Simulation summary

Compound  Symmetry  Case  Functional  Result  observed
K3BiS3  P213  -  DFT (PBEsol)  calculated electronic band gap 2.5 eV  -
triclinic Ga2SiO5  P-1, no. 2  -  r2SCAN, averaged at 300 K  ⟨m_h*⟩ 2.89 m_e  -
tetragonal SrIr2Si2  I4/mmm, no. 139  -  phonons alone in r2SCAN, at 300 K  electron mean free path λ (300 K) 14.1 nm  -
tetragonal Au2GaAl3  P-4m2, no. 115  wavelength: 633, thickness: 10  DFT (PBEsol)  b* -17; chroma √(a*² + b*²) 17; solar absorption efficiency of a flat surface 31 %; daylight transmittance at a film thickness of 10 nm 34 %; spectral width of the hyperbolic region 0.00 eV; polarization-dependent reflectance difference (633 nm) 2 points  -
antiperovskite Ca3PbO  Pm-3m, no. 221  -  r2SCAN meta-GGA  formation energy per atom -1.8 eV atom⁻¹  -
orthorhombic KBiTi2O6  Pmc21, no. 26  -  DFT (PBEsol)  magnetic moment per atom 0.0 μB/atom  -
monoclinic TlI3  C2/m, no. 12  -  r2SCAN meta-GGA  calculated minimum direct energy gap 1.19 eV  -
trigonal LiPd2Ga3  P-3m1, no. 164  -  r2SCAN meta-GGA  magnetic moment per atom 0.0 μB/atom  -
orthorhombic BiCl3  Pnma, no. 62  -  r2SCAN+D4  density 4.92 g/cc  BiCl3 (phase not stated): density = 4.7 g/cm³ (298 K)
CrB-type SrSi  -  -  linear response in r2SCAN  electron-phonon mass enhancement parameter λ at the r2SCAN level 0.18  -
hexagonal CsHgSb  P-6m2, no. 187  -  optB86b-vdW  density 6.32 g/cc; E_compound − E_competing phases -37 meV atom⁻¹; electronic density of states at the Fermi level N(E_F) 0.05 per eV per atom  -
tetragonal LiScHf2N4  I-4m2, no. 119  -  r2SCAN meta-GGA  shear elastic modulus 159.7 GPa; Young's modulus E 384 GPa  -
monoclinic Li2AlF5  C2/m, no. 12  -  r2SCAN meta-GGA  density 2.69 g/cc; E_compound − E_competing phases 15 meV atom⁻¹; energy of cohesion 4.92 eV atom⁻¹  -
monoclinic SrMnBr4  P2/m, no. 10  -  r2SCAN+U+rVV10  average volume per atom 32 Å3/atom  -
tetragonal FeN4  P4/mmm, no. 123  -  r2SCAN meta-GGA  calculated electronic band gap 0.0 eV  -
hexagonal SrPtP  P-6m2, no. 187  -  optB86b-vdW  magnetic moment per atom 0.0 μB/atom  -
monoclinic TaO2(ClO2)  P21, no. 4  -  r2SCAN+rVV10  density 5.42 g/cc; E_compound − E_competing phases 227 meV atom⁻¹; energy of cohesion 5.16 eV atom⁻¹  -
trigonal SrLa4Ti4O15  P3c1, no. 158  -  r2SCAN meta-GGA  average volume per atom 12 Å3/atom  -
orthorhombic Li9Zn2P2F7  Cmcm, no. 63  -  r2SCAN meta-GGA  formation energy per atom -2.4 eV atom⁻¹  -
tetragonal SnBrF  P4/nmm, no. 129  -  r2SCAN with independent particles and HSE06's gap, at 589 nm  birefringence at 589 nm (if below the direct band gap) 0.351; refractive index n at 589 nm (below the direct band gap) 2.42  -
ZrCu  Pm-3m  wavelength: 633, thickness: 10  PBE, from the optical spectrum  intraband plasma frequency 4.91 eV  -
orthorhombic NaAlI4  Pmn21, no. 31  -  r2SCAN+rVV10  low-frequency dielectric constant 6  -
β-LiAsSe2  -  -  r2SCAN meta-GGA  hot-electron cooling rate via polar phonon emission 1.144 eV/ps; hot-electron scattering time for polar LO-phonon emission 18.0 fs; eff. mass of a hot conduction-band electron 0.371 m_e; energy relaxation rate of a hot hole from polar optical phonon (POP) scattering 1.776 eV/ps; hot-hole mean free time for polar phonon emission 11.5 fs; hot-hole effective mass m_h* 0.981 m_e  -
hexagonal BiInTeSe2  P63mc, no. 186  -  HSE06 with spin-orbit coupling  uniaxial share of the spin texture around the valence band maximum, calculated with HSE06 50 %; HSE06 spin splitting at the valence band maximum 113 meV; Rashba parameter at the valence band maximum (HSE06) 1.70 eV Å; overall weight of one spin axis in the VB-edge spin texture with the HSE06 hybrid functional 50 %; valley splitting Δ_v of the valence band edge at the HSE06 level 0.000 meV  -
monoclinic CdGa2Te2Cl4  P2/m, no. 10  -  r2SCAN meta-GGA  clamped-ion dielectric permittivity ε(∞) 4.81  -
BaZn2WN4  I-42m  -  DFT-LDA  average volume per atom 14 Å3/atom  -
marcasite FeS2  -  -  r2SCAN meta-GGA  average volume per atom 13 Å3/atom  volume = 13.61 Å³/atom (diffraction)
orthorhombic TcAs  Pnma, no. 62  -  r2SCAN meta-GGA  spin polarization P of the electric current (P < 0 for minority spin) 0.0 %; lowest intraband plasma frequency over all polarization directions 2.63 eV; free-carrier plasma frequency along the direction where it is highest 3.78 eV; ρ_0λ 13.6 10⁻¹⁶ Ω m²; best-axis ρλ product 9.5 10⁻¹⁶ Ω m²; resistivity times electron mean free path along the axis where the product is largest 20.4 10⁻¹⁶ Ω m²  -
rhombohedral Na2HfSe3  R-3, no. 148  -  HSE06 hybrid DFT  calculated minimum direct energy gap 2.73 eV  -
rhombohedral PbCdF6  R-3, no. 148  -  r2SCAN meta-GGA  calculated electronic band gap 3.1 eV  -
YAl2  Fd-3m  -  r2SCAN meta-GGA  bulk resistivity at room temperature 28 micro-ohm cm  -
tetragonal Tl4SiO4  I41/a, no. 88  -  r2SCAN meta-GGA  average volume per atom 23 Å3/atom  -